Calculated properties

Crystal, Symmetry, System, Functional, Remark, Result, lab value
CsNaTe, No. 187, -, vdW-DF-cx, -, computed smallest direct gap 1.738 eV, -
Al6P5As, No. 25, -, DFT-r2SCAN, -, computed band gap 1.69 eV, -
Mg5In, No. 155, -, DFT-r2SCAN, -, lattice constant a 5.500 Å; lattice constant c 15.45 Å; density 2.909 g/cm³; mean distance to the nearest neighbour 3.155 Å, -
Ca2MgAl6C6, No. 162, -, DFT-HSE06, -, computed band gap 2.03 eV, -
Ti6Cu2RuZn3, No. 65, -, PET-OMat-S (machine-learned potential), -, formation energy -0.24 eV per atom, -
Mo2CrS2Se4, No. 156, -2% (0001) biaxial strain, r²SCAN+rVV10, not the ground state; doubtful: the gap is so narrow that the bands may be crossed or inverted, computed smallest direct gap 0.025 eV, -
Cs2TeCl4I2, No. 139, at a pressure of 4.5 GPa, PET-OMat-S (machine-learned potential), -, volume 31.3 Å³ per atom, -
InAlSe3, No. 12, at a pressure of 3 GPa, r²SCAN+D3(BJ), -, computed smallest direct gap 1.136 eV, -
MgAu2Al, Cm, -, DFT (LDA), doubtful: it includes the strain energy of another functional's geometry, formation energy -0.50 eV per atom, -
RhZn2Al6, No. 189, -, DFT-HSE06, -, bulk modulus 90 GPa, -
C3ClN, P21/m, -, vdW-DF3-opt1, without LO-TO splitting, highest zone-center phonon frequency 2287 cm⁻¹, -
Nb2CSe2, No. 12, -, rVV10, -, volume 17.9 Å³ per atom, -
Li3Lu2ScSe6, No. 162, -, DFT-PBEsol, without LO-TO splitting, highest zone-center phonon frequency 342 cm⁻¹, -
MoNb4CN4, No. 156, -, DFT-HSE06, doubtful: it includes the strain energy of another functional's geometry, formation energy -0.91 eV per atom, -
In2Ga2AsSbP2, No. 6, -, PET-OMat-S (machine-learned potential), -, formation energy -0.24 eV per atom, -
SiN2, No. 205, under uniaxial strain of +1% in the [111] direction, DFT-PBEsol, -, computed smallest direct gap 5.617 eV, -
CuInSSe, No. 9, -, DFT (LDA), -, formation energy -0.48 eV per atom, -
Hf2GeN4, No. 122, -, DFT-r2SCAN, -, volume 12.7 Å³ per atom, -
HgSO4, No. 31, -, DFT-r2SCAN, without LO-TO splitting, highest zone-center phonon frequency 1130 cm⁻¹, -
GaInS3, No. 36, -, optB88-vdW, -, computed band gap 1.32 eV, GaInS3 (P61): band gap 2.73 eV (imaging spectroscopic ellipsometry)
HfZr3Sb2, No. 1, -, DFT-HSE06, -, volume 22.3 Å³ per atom, -
γ''-NbNi3, I4/mmm, -, vdW-DF-cx, without LO-TO splitting, highest zone-center phonon frequency 262 cm⁻¹, -
In3Ga2P2Sb3, C2, -1.6% biaxial strain in the (010) plane, DFT-PBEsol, -, lowest optical phonon at the zone centre (negative if imaginary) 56.05 cm⁻¹, -
Zr2Si, No. 140, -1.6% (001) biaxial strain, DFT-r2SCAN, -, "density of states within about 0.2 eV of the Fermi level 0.484 states/eV per atom; energy relative to the unstrained cell 8.663 meV/atom; mean in-plane stress, positive in tension -4.408 GPa", -
BaMn2SbAs, I4mm, -, PBEsol+SOC, not the ground state, computed band gap 0.00 eV, -
CaSn2Bi, No. 123, -, DFT-r2SCAN, without LO-TO splitting, highest zone-center phonon frequency 168 cm⁻¹, -
Ba5Te3SSe, No. 8, under +5.4% shear between [001] and [010], DSH, -, computed smallest direct gap 3.067 eV, -
Hf3ZrSe8, C2/m, -, DFT (LDA), -, computed band gap 0.00 eV, -
Rb2TeO3, No. 150, +1.5% (0001) biaxial strain, r²SCAN+SOC, -, "energy relative to the unstrained cell 1.818 meV/atom; mean in-plane stress, positive in tension 0.824 GPa", -
wolframite-type MgMoO4, No. 13, -, DFT-HSE06, -, computed smallest direct gap 3.960 eV, "MgMoO4 (C2/m): optical gap 4.97 eV (the energy at which the edge's Urbach tails converge, from 100 to 500 K, by optical absorption, on a single crystal)"
Li2ZrCl6, No. 148, -, rVV10, -, formation energy -2.05 eV per atom, -
Al, Fm-3m, -, WC, -, "density of states within about 0.2 eV of the Fermi level 0.380 states/eV per atom; mean Fermi velocity 14.90 10⁵ m/s; Drude plasma energy (mean over directions) 12.42 eV; resistivity times mean free path, ρλ (mean over directions) 5.033 10⁻¹⁶ Ω m²", "plasma energy 12.3 eV (Drude fit to optical data), product of resistivity and mean free path 7.6 10⁻¹⁶ Ω m² (single crystal, by Fuchs' model, residual resistivity against thickness)"